crystal; space group; system; measured; functional; remark; result
rhombohedral lanthanum gallium indium oxide LaGaIn2O6; R-3; -; -; DFT-r2SCAN; -; "ρ 6.175 g/cm^3; ⟨dNN⟩ 2.085 Å; lattice constant a 5.398 Å; c lattice constant 17.08 Å; average Ga-site bond length (6 nearest neighbors) 2.026 Å"
tetragonal strontium cadmium oxide Sr2CdO3; I4/mmm; under 8 GPa; -; DFT-PBEsol; -; volumetric strain -6.577 %
delafossite AgInO2; R-3m; -; a = 3.277, c = 18.887 Å (3-layer polytype, powder XRD); DFT-r2SCAN; -; "ρ 7.166 g/cm^3; ⟨dNN⟩ 2.108 Å; lattice constant a 3.284 Å; c lattice constant 18.95 Å; mean In–neighbor distance (6 nearest neighbors) 2.180 Å"
tetragonal YBaCuFeO5; P4mm; -; -; DFT-PBEsol; not the ground state; magnetic moment 0.5 μB per atom